Computed values

Within MS2, Ga2RhV5 (space group #115) is found to have a density of states within about 0.2 eV of the Fermi level of 0.573 states/eV per atom.
Within DFT-r2SCAN, AuPd3Fe2 (space group #123) (AFM, alternating (100) planes) is found to have a magnetic moment of 0.00 μB/atom.
Within DFT-r2SCAN, LaPd4Al3 (space group R-3m) is found to have a formation energy of -0.91 eV/atom.
Within PET-OMat-S (machine-learned potential), Co6PtIrSi4 (space group #6) (ε_biax = +1% in the (001) plane) is found to have a volume of 11.9 Å³/atom.
Nb4ZrN5 (space group #12) was studied in DFT-PBEsol, where its volume equals 10.8 Å³/atom.
Within PET-OMat-S (machine-learned potential), Mg4Hg3S3Te4 (space group #160) (remark: without LO-TO splitting) is found to have a highest zone-center phonon of 348 cm-1.
BiTe2Cl4 (space group #2) (with the lattice vectors of BiTe2Br4) was studied in HSE06+D3, where its calculated band gap equals 1.87 eV.
Within PBEsol+DMFT, MnCo (space group #164) is found to have a largest lasting moment of a d shell in the paramagnet of 2.838 μB and a largest instantaneous moment of a d shell of 3.194 μB.
Within DFT-HSE06, AlCuNb (space group #74) is found to have a formation energy of -0.34 eV/atom.
Within DFT-PBEsol, Al3Ga3Sb2PAs3 (space group #8) (uniaxial [100] strain of +3%) is found to have a volume of 24.6 Å³/atom.
Within r2SCAN0, monogermane (GeH4) (space group #217) is found to have an onset of strong absorption (10 per μm) of 8.575 eV, a reflectance at 589 nm of 4.699 %, a refractive index at 589 nm of 1.554, an extinction coefficient at 589 nm of 0.000, a refractive index at 193 nm of 1.789 and an extinction coefficient at 193 nm of 0.000.
Sc2Mg2O5 (space group #194) (uniaxial [1-100] strain of -4.5%) was studied in DFT-HSE06, where its lattice constant a equals 3.267 Å, its lattice constant c equals 22.67 Å, its density equals 3.343 g/cm³, its mean distance to the nearest neighbour equals 1.980 Å, its shortest distance from Sc to its first shell of neighbours equals 1.922 Å and its longest distance from Sc to its first shell of neighbours equals 2.205 Å.
BiBa4I5 (space group #71) (strained +3.38% in shear between [010] and [001]) was studied in GW (G₀W₀@r2SCAN), where its calculated band gap equals 2.47 eV.
Within DFT (LDA), Co3FeY2 (space group #166) is found to have a magnetic moment of 0.57 μB/atom.
La4RuZn3 (space group Pmm2) was studied in DFT-PBEsol, where its density of states within about 0.2 eV of the Fermi level equals 0.957 states/eV per atom, its shear modulus (Hill average) equals 7.64 GPa, its Young's modulus (Hill average) equals 21.84 GPa, its Poisson's ratio (Hill average) equals 0.430, its longitudinal speed of sound in a polycrystal equals 2.968 km/s and its transverse speed of sound in a polycrystal equals 1.039 km/s.
Within vdW-DF-C09, Bi2LaO4Cl (space group #123) (ε_biax = +0.5% in the (001) plane) is found to have a hole mass (harmonic mean over directions) of 1.039 m_e.
Co6PdPt5 (space group #71) (ε_biax = +1.6% in the (001) plane) was studied in DFT-PBEsol, where its longest distance from Pd to its first shell of neighbours equals 2.667 Å and its strain normal to the (001) plane equals -1.719 %.
Within DFT-r2SCAN, HgCu2SiSeS2Te (space group #8) (uniaxial [001] strain of +1%) (remark: doubtful) is found to have a hole mass (harmonic mean over directions) of 0.768 m_e.
Within PET-OMat-S (machine-learned potential), indium(II) selenide (InSe) (space group #139) (ε_biax = -0.5% in the (001) plane) is found to have an energy relative to the unstrained cell of 0.363 meV/atom and a mean in-plane stress, positive in tension of -0.456 GPa.
Within DFT-PBEsol, rock-salt caesium fluoride is found to have an electron effective mass of 0.40 m_e.
Within rVV10, Hf2S3Te (space group P3m1) (on the lattice of Pt2S3Te) is found to have an elastic constant C33 of 169.5 GPa, an elastic constant C44 of 60.53 GPa and a Poisson's ratio (Hill average) of 0.323.
Within DFT-r2SCAN, Ru2SrBaO6 (space group #44) is found to have a density of states within about 0.2 eV of the Fermi level of 0.247 states/eV per atom, a spin polarisation near the Fermi level of -83.17 % and a largest spin moment on one atom of 1.408 μB.
Within DFT-PBEsol, K2GeCl6 (space group I4/m) is found to have an electron effective mass of 0.53 m_e.
CrRu2Ir6 (space group C2/m) was studied in DFT-PBEsol (remark: without LO-TO splitting), where its highest zone-center phonon equals 251 cm-1.
Zn3Mn2Hf (space group #123) was studied in DFT-HSE06, where its magnetic moment equals 0.00 μB/atom.
In experiments on Bi2Se3 (R-3m), the volume is 28.38 Å³/atom (diffraction). dibismuth triselenide (Bi2Se3) (space group #12) was studied in HSE06+D3, where its volume equals 29.3 Å³/atom.
Within MN12-L, IrRe3 (space group #221) (ε_biax = -2% in the (001) plane) is found to have a calculated band gap of 0.00 eV.
When C6H8N2O3 (C2/c) is measured, the volume is 9.15 Å³/atom (120 K, diffraction). C6H8N2O3 (space group #15) was studied in HSE06+D3(BJ), where its volume equals 9.1 Å³/atom.
ZrMo2SiC4 (space group P3m1) (+0.5% biaxial strain in the (11-20) plane) was studied in DFT-PBEsol, where its volume equals 12.7 Å³/atom.
Within DFT-PBEsol, Co10VTa5 (space group #71) (ε_biax = +1.5% in the (001) plane) is found to have a volume of 12.6 Å³/atom.
Within evGW0@r2SCAN, SrTi3O7 (space group P21/m) (-2% uniaxial strain along [100]) is found to have a calculated band gap of 4.80 eV.
Tl4Se5Te (space group I4/m) (at 0.5 GPa) was studied in DFT-r2SCAN, where its calculated band gap equals 0.00 eV.